We ran DFT-PBE on rock-salt cesium hydride [No. 225] and found that its bulk modulus is 9 GPa. As measured, it has a bulk modulus of 8 GPa (NaCl structure). When monoclinic Mg3Co5O8 [No. 6] is calculated with SevenNet-0 (machine-learned potential) (remark: not the ground state), the bulk modulus is 113 GPa. When pyrite-type stannic oxide [No. 205] is calculated with DFT-PBE, the bulk modulus is 190 GPa. When SnO2 (Pa-3) is measured, the bulk modulus is 246 GPa (powder, multi-anvil X-ray diffraction). When Na2PdC2 [P-3m1] is calculated with DFT (LDA), the bulk modulus is 55 GPa. We ran PET-MAD-S 1.6 (machine-learned potential) on monoclinic Nb3WSi2 [No. 5] and found that its bulk modulus is 180 GPa. When orthorhombic ordered PbZr0.5Ti0.5O3 [No. 38] is calculated with DFT-PBE (remark: doubtful: the cell is unstable against strain in DFT), the bulk modulus is 101 GPa. Experiment gives PbZr0.5Ti0.5O3 (alloy) a bulk modulus of 76 GPa (ceramic, sample possibly porous). We ran PET-OMat-S (machine-learned potential) on hexagonal NbMoCo6 [No. 187] and found that its bulk modulus is 223 GPa. We ran DFT-PBEsol on trigonal ordered W0.5Mo0.5N [No. 156] and found that its bulk modulus is 301 GPa.